Simulation summary

GW (G0W0@r2SCAN) predicts that Al2CO (space group No. 166) (+2.25% biaxial strain in the (10-10) plane, other dimensions held) has a calculated smallest direct gap of 1.855 eV.

DFT (LDA) gives O4SiSn (space group No. 82) a calculated smallest direct gap of 3.453 eV.

PBEsol0 gives O6Pb3Sn (space group No. 148) (at 6 GPa) a calculated smallest direct gap of 3.820 eV.

HSEsol+SOC gives Cl6HgNa2Pb (space group No. 146) (-1.5% uniaxial strain along [1-100]) a calculated smallest direct gap of 3.544 eV.

As measured, GeP2Zn (I-42d) has a smallest direct gap of 2.39 eV (300 K, reflectance spectra). rSCAN predicts that chalcopyrite GeP2Zn has a calculated smallest direct gap of 1.642 eV.

When unstrained Bi2GeTe4 (R-3m) is measured, the band gap is 0.2 eV. hybrid DFT (HSE06) predicts that Bi2GeTe4 (space group No. 166) (-1% uniaxial strain along [0001]) has a calculated smallest direct gap of 0.981 eV.

hybrid DFT (HSE06) gives C2CaN2Se2 (space group No. 15) a calculated smallest direct gap of 4.132 eV.

DFT (r2SCAN) gives Li2InAlSeS3 (space group P1) (+1.6% biaxial strain in the (001) plane, other dimensions held) a calculated smallest direct gap of 3.139 eV.

GW (G0W0@r2SCAN) gives CdMgSSe (space group No. 156) (+1% biaxial strain in the (0001) plane) a calculated smallest direct gap of 2.560 eV.

OFR2 gives KRbH2F4 (space group I422) (at 4 GPa) a calculated smallest direct gap of 7.465 eV.

DSH predicts that HIrS2 (space group No. 156) has a calculated smallest direct gap of 3.058 eV.

HSEsol gives tetragonal S2Si (space group No. 122) (-4.5% uniaxial strain along [001]) a calculated smallest direct gap of 4.251 eV.